First-principles data

DFT-PBEsol run on calcium platinum oxide Ca2PtO4 [Cmmm], at 12 GPa finished: mean atomic volume = 13.0 Å³ per atom
DFT-PBEsol run on potassium lanthanum titanium oxide KLaTi2O6 [Amm2] finished: mean atomic volume = 11.8 Å³ per atom
r2SCAN+rVV10+SOC run on Sr-Ag-Al compound SrAg2Al2 [P4/nmm] finished: mean atomic volume = 21.7 Å³ per atom
PET-OMAD-S (machine-learned potential) run on CuAu-type copper indium sulfide finished: mean atomic volume = 20.8 Å³ per atom; vs expt.: CuInS2 (I-42d): volume = 21.04 Å³/atom (diffraction)